Calculated properties

compound & space group & experiment & theory & incompressibility [GPa] \\
\hline
TlGaO$_{3}$ & P6$_{3}$/mmc & - & r2SCAN & 177 \\
B20 CoSi & - & bulk modulus = 207 GPa & r2SCAN & 247 \\
rhombohedral CsGeBr$_{3}$ & - & - & r2SCAN+rVV10 & 14 \\
Li2O2 & P-62m & Li2O2 (P63/mmc): bulk modulus = 94.77 GPa (powder, synchrotron XRD in a diamond anvil cell to 57 GPa) & r2SCAN & 82 \\
Ba2RhPaO6 & Fm-3m & - & r2SCAN & 156 \\
Li$_{2}$SiF$_{6}$ & P321 & - & r2SCAN & 53 \\
CsTa(BO3)2 & R-3m & - & r2SCAN & 65 \\
RbNaO & P63/mmc & - & r2SCAN+rVV10 & 38 \\
NaInO$_{2}$ & R$\bar{3}$m & - & r2SCAN & 105 \\
Li$_{2}$BaCdSb$_{2}$ & P3m1 & - & r2SCAN & 37 \\
SiB$_{3}$N$_{3}$H$_{4}$ & P2$_{1}$/c & - & r2SCAN+rVV10 & 65 \\
Na3NbO4 & Pmn21 & - & r2SCAN & 45 \\
Ra$_{2}$ZnN$_{2}$ & I4/mmm & - & r2SCAN+rVV10 & 57 \\
CuZnGa & F$\bar{4}$3m & - & r2SCAN & 96 \\
ScCuCd & P$\bar{6}$2m & - & PBEsol & 93 \\
FrUTaO$_{6}$ & P2$_{1}$ & - & r2SCAN & 88 \\